Cu$_{2}$NiIn(110) slab in No. 63, spin polarization neglected; r2SCAN; γ$_{surf}$ 1.1 J m⁻²
K$_{2}$AuTaO$_{4}$ in No. 123; r2SCAN; magnetic moment 0.0 μB/atom
foordite (SnNb$_{2}$O$_{6}$); HSE06; theoretical VBM–CBM gap 2.5 eV [experimental value: band gap 2.4 eV]
LiYS$_{2}$ in No. 59; r²SCAN+rVV10; E$_{form}$ -2.1 eV atom⁻¹
beta-Hf$_{2}$O(PO$_{4}$)$_{2}$; r2SCAN; shear elastic modulus 71.9 GPa; modulus of elasticity in tension 189 GPa
GaPaSe$_{4}$ in No. 125; r2SCAN; ρ 6.41 g/cm3; signed distance to the hull of all other phases (positive above) 56 meV/atom; E$_{coh}$ 4.33 eV atom⁻¹
delafossite CuFeO$_{2}$ in No. 166; r²SCANh; theoretical E$_{g}$^dir 1.70 eV; ρ 5.56 g/cm3; signed distance to the hull of all other phases (positive above) 16 meV/atom [experimental value: density 5.41 g/cm³ (delafossite, natural mineral)]
Zn$_{3}$(AsO$_{4}$)$_{2}$ in No. 146; r2SCAN; V/N 14 Å3/atom [experimental value: Zn3(AsO4)2 (P21/c): volume 11.87 Å³/atom (diffraction)]
Sr$_{2}$SnSe$_{3}$ in No. 12; the study of doping limits (r²SCAN+rVV10, against HSE06's band edges); p-type pinning energy relative to the VBM 0.35 eV; n-type doping limit below the CBM 1.16 eV; lower of the two doping limits, each measured into the gap from its band edge 0.35 eV
LiBa$_{3}$TeF$_{5}$ in No. 129; r2SCAN; magnetic moment 0.0 μB/atom
TlMg3Zn8Te12 in P1; HSEsol; theoretical VBM–CBM gap 0.8 eV
LiTi$_{2}$N$_{3}$ in No. 12; HSE06; theoretical VBM–CBM gap 0.6 eV
MgPd$_{4}$ in No. 65; r2SCAN; bulk modulus K 151 GPa
NbWO$_{5}$ in No. 10; r²SCAN+U; largest atom-resolved magnetic moment 0.55 Bohr magnetons; saturation magnetisation μ_0M_s 0.00 T; unsigned degree of spin polarisation at E$_{F}$ 0.00 %; magnetic energy difference ΔE = E$_{other}$ − E$_{FM}$ (lowest-energy other order) -6 meV per magnetic atom
(CO$_{2}$)$_{2}$(SO$_{3}$) in No. 5; r²SCAN+rVV10; bulk modulus K 11 GPa
CaY$_{3}$Ni$_{4}$ in No. 156; a learned potential, on a structure that the potential relaxed and DFT didn't; volume after relaxation with a machine-learning interatomic potential instead of DFT 23.03 Å3/atom; E$_{f}$ (MLIP energy and geometry, not DFT-relaxed) -0.243 eV atom⁻¹; MLP-predicted formation energy with respect to competing phases for a structure relaxed by the MLP only, without DFT 139 meV/atom